Computed values

With r²SCAN+rVV10, we obtain for monoclinic Cs3SnTe3 in C2/c, monoclinic an average volume per atom of 45.7 Å³/atom. Experiment gives Cs3SnTe3 (C2/c) a volume of 45.48 Å³/atom (223 K, diffraction).

With r2SCAN meta-GGA, we obtain for orthorhombic RbTaWO6 in Ima2, orthorhombic an average volume per atom of 15.6 Å³/atom.

With r2SCAN meta-GGA, we obtain for Hf2TaNi in P4/mmm an average volume per atom of 17.9 Å³/atom.

With r2SCAN meta-GGA, we obtain for orthorhombic TiCr2Si6 in C222, orthorhombic an average volume per atom of 12.4 Å³/atom.